First-principles data

crystal  symmetry  case  functional  remark  ε_inf  experiment
sillenite-type Bi₁₂GeO₂₀  -  -  BLYP  -  5.87  -
rutile-type F₂Zn  -  based on the r2SCAN crystal structure  PBEsol  on the structure from r²SCAN  2.61  -
francisite (BiClCu₃O₈Se₂)  -  geometry optimized at the r²SCAN+rVV10 level  HSE06  on the structure from r²SCAN+rVV10  3.97  -
Li2B4O7  I41cd  -  revPBE  -  2.46  -
OPb  No. 129  -  LDA  -  6.81  -
ILi  No. 225  using r2SCAN+D4 cell and atomic positions  r2SCAN  -  3.85  electronic permittivity = 3.8
YAP (AlO₃Y)  -  -  HSE06+D3  -  3.71  electronic permittivity = 3.7 (orthorhombic distorted perovskite (Pbnm), single crystal, along c, 300 K, spectroscopic ellipsometry)
antifluorite GeMg₂  -  geometry optimized at the r²SCAN+rVV10 level  r2SCAN  -  12.9  electronic permittivity = 13.9
wolframite-type MnMoO₄  -  -  B3LYP  -  5.36  -
scheelite-type CaMoO₄  -  -  PBEsol  -  4.08  -
sellaite (F₂Mg)  -  -  RPBE  -  1.97  electronic permittivity = 1.91 (rutile)
La2Ti2O7  P21  -  HSE06+D3  -  4.79  -
aragonite CCaO₃  -  using r2SCAN+D4 cell and atomic positions  r2SCAN  -  2.77  CCaO3 (calcite, R-3c): electronic permittivity = 2.683 (in the basal plane, extrapolated from visible refractive index, refractive index dispersion)